First-principles data

compound	space group	method	volume [Å³ per atom]	measured
CoSn2	I4/mcm	DFT (LDA)	17.3	volume 18.42 Å³/atom (diffraction)
ordered Co2HfSi1.5Ge0.5	Amm2	DFT-HSE06	13.2	-
Ba2CaF6	Immm	DFT-r2SCAN	17.5	-
Rb2K4AsBi	Amm2	DFT-r2SCAN	43.9	-
La3Pt3InGaSn	Pm	BEEF-vdW	24.0	-
ordered Hg0.5Zn0.5S0.5Te0.5	Cm	N12	26.7	-
CaCoS2	Pmmn	DFT-r2SCAN	18.0	-
Ag2BaS2Se2Sn	C2	PET-OMat-S+D3(BJ) (machine-learned potential)	26.1	-
Ag3AsK3Sb	R3m	DFT-PBEsol	28.4	-
CdO6SnW	P42nm	r2SCAN+rVV10	12.3	-
BaBi2O4	R-3m	r2SCAN+D3(BJ)	20.3	-
Al4BaPt4	I4/m	r2SCAN+SOC	19.7	-
H2HfS2	C2/m	PET-OMAD-S+D3(BJ) (machine-learned potential)	16.6	-
NiOS	P4/nmm	DFT-PBEsol	12.5	-
GePdPt	P4/nmm	DFT-r2SCAN	15.5	-
ordered Ac2Si0.5Ge0.5I2	P2/m	rev-vdW-DF2	40.7	-
GaIS	Pmn21	r2SCAN+D3(BJ)	29.5	-
SSc2Zr	C2/m	MACE-MPA-0 (machine-learned potential)	21.8	-
ordered CdS0.2Te0.8	Imm2	MACE-MPA-0 (machine-learned potential)	34.3	-
ordered AgAl0.25In0.75Se2	C2	DFT-PBEsol	26.5	-
FHSr	P4/nmm	PET-MAD-S 1.6 (machine-learned potential)	16.3	-
AuCuNi8	C2/m	EAM (force field)	11.5	-
Sr3Ni	P6322	vdW-DF3-opt1	38.3	-
Ca2Hg2S7Zn3	Cm	DFT-r2SCAN	24.2	-